DFT (r2SCAN) gives a freestanding sheet of Pb2SSe (uniaxially strained in-plane by -2%, normal to a shortest lattice vector) an energy relative to the unstrained cell of 1.443 meV/atom and a uniaxial stress, positive in tension of -0.504 N/m.
DFT-PBEsol predicts that Na3As-type Rb3Sb (+2.4% equibiaxial strain in (0001), other strain components zero) has an energy relative to the unstrained cell of 4.656 meV/atom and a mean in-plane stress, positive in tension of 0.635 GPa.
hybrid DFT (HSE06) gives SnGeSi8 (R3m) (ε_biax = +1.5% in the (0001) plane) a computed band gap of 0.73 eV.
PBE+U predicts that Mg3Co3MnO8 (R-3m) has an energy of formation of -2.14 eV per atom.
rev-vdW-DF2 predicts that W3MoSe6Te2 (P-6m2) has a volume of 21.7 Å³ per atom.
DFT-PBEsol gives Pb3CdSeTe3 (Pmmm) (under uniaxial strain of -2.4% in the [010] direction) (remark: without LO-TO splitting) a top optical phonon of 123 cm⁻¹.
MACE-MPA-0 (machine-learned potential) gives Mg4SnGeSi2N8 (P1) (under uniaxial strain of +1% in the [001] direction) a volume of 12.1 Å³ per atom.
DFT-PBEsol predicts that Cd2SSe (R3m) has a computed band gap of 0.60 eV.
LAK gives AgPb2Sn2 (Ccc2) a density of states within about 0.2 eV of the Fermi level of 0.516 states/eV per atom.
PET-OMat-S (machine-learned potential) gives HfNiGe (F-43m) an energy of formation of -0.74 eV per atom.
DFT (LDA) predicts that α-PbF2 has a computed band gap of 4.19 eV. When PbF2 (phase not stated) is measured, the band gap is 5.8 eV (300 K).
DFT-PBEsol gives GaAlNP (P3m1) an energy of formation of -0.54 eV per atom.
DFT (r2SCAN) predicts that Ti2GaAl (P4/mmm) (ε_biax = +2.25% in the (001) plane) has a density of states within about 0.2 eV of the Fermi level of 0.766 states/eV per atom, an energy relative to the unstrained cell of 8.576 meV/atom and a mean in-plane stress, positive in tension of 3.956 GPa.
DFT (r2SCAN) predicts that a sheet of Sc2BiSbSe4Te2 (+2% biaxial strain in its plane) has a computed smallest direct gap of 1.609 eV.
HSE06@PBE gives ZrSiC2 (P3m1) (ordered, space group P3m1, 12% unlike pairs) a computed band gap of 1.37 eV.
DFT-PBEsol gives Al2AsSb (P3m1) an elastic Debye temperature of 316.1 K.
DFT (r2SCAN) gives a freestanding sheet of SnGeBi4Te8 a lattice constant a of 4.389 Å, a lattice constant b of 7.621 Å, a mean distance to the nearest neighbour of 3.053 Å, a height between the outermost atoms of 11.16 Å, a shortest distance from Ge to its first shell of neighbours of 3.040 Å and a longest distance from Ge to its first shell of neighbours of 3.042 Å.
DFT-PBEsol predicts that TiSiO4 (P2_1/c) has a computed band gap of 1.47 eV.
DFT-PBE gives Sc3NiSi3 (C2/m) (-3% biaxial strain in the (001) plane) a density of states within about 0.4 eV of the Fermi level of 0.583 states/eV per atom.
DFT-PBEsol gives alpha-Cr a volume of 11.2 Å³ per atom. As measured, it has a volume of 11.99 Å³/atom (diffraction).
PBE+U predicts that CdMnTiO4 (Imma) has a volume of 12.8 Å³ per atom.
DFT-PBE gives ZrPt3Si3Ge (Pm) (at p = 8 GPa) a density of states within about 0.2 eV of the Fermi level of 0.399 states/eV per atom.
MACE-MPA-0 (machine-learned potential) gives HfZrTa2O8 (Pm) a shear modulus (Hill average) of 71.17 GPa and a Young's modulus (Hill average) of 189.2 GPa.
DFT-PBEsol gives Co3NiSi8 (Cmmm) (ε_biax = -3% in the (001) plane) (remark: doubtful) an energy relative to the unstrained cell of 24.95 meV/atom.
DFT-PBE gives MnCo7 (Cmm2) a lattice constant a of 4.967 Å, a lattice constant b of 8.204 Å, a lattice constant c of 4.340 Å, a density of 8.778 g/cm³, a mean distance to the nearest neighbour of 2.465 Å and a shortest distance from Mn to its first shell of neighbours of 2.483 Å.
DFT-PBEsol gives HfTiO4 (Pc) a volume of 10.5 Å³ per atom.
PBE+D3(BJ) gives GaAlO3 (R3m) an energy of formation of -2.34 eV per atom.
DFT (LDA) predicts that Zn2MnSi (Fm-3m) (at p = 12 GPa) (remark: doubtful) has a density of states within about 0.2 eV of the Fermi level of 1.028 states/eV per atom and a mean Fermi velocity of 2.613 10⁵ m/s.
DFT-PBEsol gives InAlN2 (P3m1) (ε_biax = +1% in the (11-20) plane) (remark: doubtful) a static permittivity of 11.2.
DFT-PBE gives a freestanding sheet of Ge2SSe (remark: without LO-TO splitting) a top optical phonon of 298 cm⁻¹.
SevenNet-l3i5 (machine-learned potential) predicts that CdSnO2 (P21/m) (remark: doubtful: it includes the strain energy of another functional's geometry) has an energy of formation of -1.09 eV per atom.
DFT-PBEsol predicts that La2NiZnSb4 (P-4m2) (ε_biax = -0.8% in the (110) plane) has a strain normal to the (110) plane of 0.644 %.